{"compound": "In3GaAl4O12", "space_group": "No. 146", "system": "at p = 5 GPa", "method": "PBEsol", "calculated energy band gap [eV]": 2.8}
{"compound": "SnZnS2", "space_group": "No. 6", "system": "-1.5% biaxial strain parallel to (010)", "method": "LDA", "calculated energy band gap [eV]": 0.2}
{"compound": "MoSSe", "space_group": "No. 164", "system": "ε = +4.5% along [0001], all other strain components zero", "method": "PBE0", "calculated energy band gap [eV]": 2.1, "measured": "MoSSe (P3m1): optical gap = 1.78 eV (film, 1 layer, 0 K, photoluminescence of the neutral exciton)"}
{"compound": "alpha-Si3N4", "system": "-1% biaxial strain parallel to (10-10)", "method": "PBEsol", "calculated energy band gap [eV]": 4.4, "measured": "unstrained Si3N4 (P31c): optical gap = 5.6 eV (powder, diffuse reflectance edge)"}
{"compound": "Pd5TlAs", "space_group": "No. 123", "system": "under uniaxial strain of +1% in the [100] direction", "method": "r2SCAN", "calculated energy band gap [eV]": 0.0}
{"compound": "HfZrGe2O8", "space_group": "No. 82", "system": "(001) in-plane biaxial strain of +3%, no out-of-plane cell relaxation", "method": "HSE06@PBE", "calculated energy band gap [eV]": 5.4}
{"compound": "Mg3Cd4SeTe6", "space_group": "Cm", "method": "HSE06@PBE", "calculated energy band gap [eV]": 2.0}
{"compound": "CuPt-ordered In2PAs", "method": "PBE+D3(BJ)", "remark": "doubtful: so small a gap may close between the k-points", "calculated energy band gap [eV]": 0.1}